DFT results

[r²SCANh] Sr5Ta4O15 (space group P-3m1): average volume per atom = 13 Å³/atom
[r2SCAN meta-GGA] Zn3BeS4 (space group I-42m), temperature: 300: r2SCAN-BTE phonon thermal conductivity at room temperature, maximised over all directions = 19.75 W/(m·K), mean κ_lat at room temperature with no phonon–isotope scattering (r2SCAN phonon BTE) = 20.17 W/(m·K), τ_4ph⁻¹/τ_tot⁻¹ for heat-carrying modes (r2SCAN-BTE, T = 300 K) = 8.9 %, κ-weighted median phonon MFP (r2SCAN, BTE, 300 K) = 248.2 nm, κL along a at room temperature (BTE, r2SCAN) = 18.58 W/(m·K), κ_lat,b (300 K, BTE, r2SCAN) = 18.58 W/(m·K)
[r2SCAN meta-GGA] Cr6O11 (space group P-1): G = 118 GPa, tensile modulus = 303 GPa
[r²SCAN, at 300 K with vibrations] Pm2Ag (space group P4/mmm): r2SCAN volume at room temperature including vibrational effects = 29.03 Å³/atom
[r²SCAN+rVV10] (001)-oriented Na3CuTe2 surface (space group Pnma): surface energy = 0.4 J/m^2
[HSE06 hybrid DFT] chalcopyrite BeGeP2: calculated smallest valence-to-conduction band separation at the same k-point = 1.92 eV, calculated Eg (with SOC) = 1.58 eV
[DFT (PBEsol)] Li3CaGa2 (space group Cmcm): D_calc = 2.90 g/cm^3, energy relative to the most stable decomposition products = 20 meV per atom, DOS at EF = 0.45 per eV per atom
[r²SCAN+rVV10] MoPd2 (space group Immm): bulk elastic modulus = 250 GPa
[HSE06 hybrid DFT] rosiaite-type strontium metaantimonate: calculated smallest valence-to-conduction band separation at the same k-point = 5.06 eV
[HSE06 hybrid DFT] Ag2ZnGeTe4 (space group I-4): calculated Eg = 0.9 eV
[r2SCAN meta-GGA] Cu2HfTe3 (space group C2/m): average volume per atom = 25 Å³/atom [observed: volume = 24.42 Å³/atom (diffraction)]
[r2SCAN meta-GGA] TlBa2TaO6 (space group Fm-3m): D_calc = 8.38 g/cm^3, energy relative to the most stable decomposition products = -35 meV per atom, atomisation energy per atom = 5.79 eV/atom